Simulation summary

## fluorite-type PtAl2 in Fm-3m
WC+SOC results
N(E) within ~0.2 eV of EF: 0.390 states/eV per atom
average band velocity magnitude at EF: 9.550 10⁵ m/s

## tungsten nickel silicide (WNiSi) in Amm2, orthorhombic, +4.5% shear, axes [010] and [100]
DFT (PBE) results
N(E) within ~0.4 eV of EF: 0.613 states/eV per atom
energy difference ΔE with respect to the unstrained lattice: 9.057 meV/atom
shear component of the stress tensor: 5.066 GPa

## cubic LaAlO3 in Pm-3m, +1.5% shear strain between [110] and [001]
PBE0@PBE results
calculated band gap: 5.8 eV
observed: unstrained LaAlO3 (R-3c): band gap 5.6 eV (single crystal, optical measurement)

## Fe2PtNi5 intermetallic in Pmm2, orthorhombic
EAM (force field) results
lowest optical phonon frequency at Γ (imaginary shown as negative): 64.73 1/cm

## yttrium nickel germanide (YNiGe) in Pnma, orthorhombic
DFT (PBE) results
ΔHf: -0.8 eV per atom

## vanadium tantalum carbide (VTaC2) in P4/mmm, tetragonal
DFT (PBE) results
Debye temperature from elastic constants: 689.4 K

## Zn3Bi2 intermetallic in Pn-3m, cubic
r2SCAN meta-GGA results
calculated band gap: 0.0 eV

## ordered Ta0.25Nb0.75N in P-6m2, hexagonal, (0001)-plane biaxial strain: +1.5%, cell clamped out of plane
DFT (PBE) results
avg. NN distance rNN: 2.253 Å
shortest Ta nearest-neighbour distance: 2.251 Å
maximum first-shell Ta–neighbour separation r_max: 2.251 Å

## niobium molybdenum sulfide (NbMoS4) in P-6m2, hexagonal, at 1.5 gigapascals
RPBE results
N(E) within ~0.2 eV of EF: 0.428 states/eV per atom

## lanthanum iron aluminum oxide (La2FeAlO6) in R-3, rhombohedral, -1% isotropic strain within the (0001) plane
DFT (PBEsol) results
lattice parameter along the a axis: 5.310 Å
c-axis lattice parameter: 13.09 Å
ρ: 7.116 g/cm3
avg. NN distance rNN: 1.999 Å
shortest La nearest-neighbour distance: 2.470 Å
maximum first-shell La–neighbour separation r_max: 2.470 Å

## ZrSi2O6 in C222
HSE06 hybrid DFT results
calculated smallest direct gap: 6.915 eV

## Ba2HfZrO6 in Fm-3m, at 3 GPa
DFT-LDA results
remark: doubtful
reciprocal of the direction-averaged inverse hole effective mass: 1.183 m0

## AlB2-type titanium diboride, at 8 gigapascals
CHGNet 0.3.0 (machine-learned potential) results
remark: without LO-TO splitting
highest phonon wavenumber at q = 0 (without LO–TO splitting): 615 1/cm

## ordered Ge0.125Si0.875 in R3m, rhombohedral, -0.75% isotropic strain within the (0001) plane
GFN1-xTB (tight binding) results
CBM effective mass: 0.33 m0

## chromium titanium hafnium nitride (CrTi2HfN4) in Pmmm, orthorhombic, +1% isotropic strain within the (001) plane
MACE-MPA-0 (machine-learned potential) results
V/N: 10 Å³/atom

## potassium manganese oxide (K5MnO4) in Pmn2_1, orthorhombic
PBE+U results
V/N: 20 Å³/atom

## Ga3Te2S in I4/mmm, tetragonal, at 3 gigapascals
r2SCAN meta-GGA results
N(E) within ~0.2 eV of EF: 0.396 states/eV per atom

## TiNbRu2 intermetallic in Fm-3m, cubic, at 10 gigapascals
DFT (PBEsol) results
calculated band gap: 0.0 eV

## ordered Cu2Sn0.5Si0.5O4 in F-43m, cubic
DFT (PBE) results
ΔHf: -1.1 eV per atom

## InGaAs2 in Pmm2
r2SCAN meta-GGA results
ρ: 5.438 g/cm3
avg. NN distance rNN: 2.518 Å

## titania (TiO2) in Pnma, orthorhombic
MACE-MPA-0 (machine-learned potential) results
remark: doubtful
ΔHf: -3.2 eV per atom
observed: TiO2 (phase not stated): formation enthalpy -939.7 kJ/mol (298.15 K)

## lanthanum scandium fluoride (LaScF6) in P2/m, monoclinic, fixed LaLuF6 cell
PBE0 results
calculated band gap: 7.9 eV

## hafnium tin oxide (HfSnO4) in P2/c, monoclinic
mBJ results
CBM effective mass: 0.62 m0

## Ba2LaTaO6 in R-3
SevenNet-0 (machine-learned potential) results
ΔHf: -3.1 eV per atom

## CrVO3 in R32
revTPSS results
highest spin magnetic moment among all atomic sites: 2.653 μB

## ordered CoSi0.25Ge0.75 in Cm, monoclinic
DFT (PBEsol) results
N(E) within ~0.2 eV of EF: 0.520 states/eV per atom

## cubic perovskite YAlO3 in Pm-3m, at 5 GPa
r2SCAN meta-GGA results
V/N: 10 Å³/atom
observed: YAlO3 (P63/mmc) at ambient pressure: volume 12.34 Å³/atom (diffraction)

## GaP in R-3m
MS2 results
calculated smallest direct gap: 1.599 eV
observed: GaP (F-43m): smallest direct gap 2.76 eV (E0 transition)

## Ti2CSn MAX phase, +1.5% shear, axes [11-20] and [1-100]
DFT (PBEsol) results
remark: doubtful: the k-mesh, or the interpolation on it, may be too coarse
N(E) within ~0.2 eV of EF: 0.472 states/eV per atom

## LiIn3Ga3Bi intermetallic in P4mm, tetragonal
DFT (PBEsol) results
ΔHf: 0.0 eV per atom

## VNi2 intermetallic in I4/mmm, tetragonal, fixed TaNi2 cell
PET-OMat-S (machine-learned potential) results
lowest optical phonon frequency at Γ (imaginary shown as negative): 144.1 1/cm

## WSSe in Cm, monoclinic, +3% [010] uniaxial strain
GFN1-xTB (tight binding) results
reciprocal of the direction-averaged inverse hole effective mass: 0.588 m0
energy difference ΔE with respect to the unstrained lattice: 8.546 meV/atom
σ (uniaxial, tension positive): 4.938 GPa